At the DFT-PBEsol level, Ni3AuIn2 (P6/mmm) (-0.8% biaxial strain in the (0001) plane) shows a volume of 16.2 Å³/atom. At the SCAN+rVV10 level, rhombohedral B2Al5As4Bi3 (R3m, no. 160) shows a volume of 23.5 Å³/atom. At the SevenNet-l3i5 (machine-learned potential) level, trigonal Mg5Hg3S7Se (P3m1, no. 156) (-1% biaxial strain in the (0001) plane) shows a volume of 24.8 Å³/atom. According to HSE06+D3, C7H8N2O2 (Cc) has a volume of 9.1 Å³/atom. Experimentally, it has a volume of 9.56 Å³/atom (150 K, diffraction).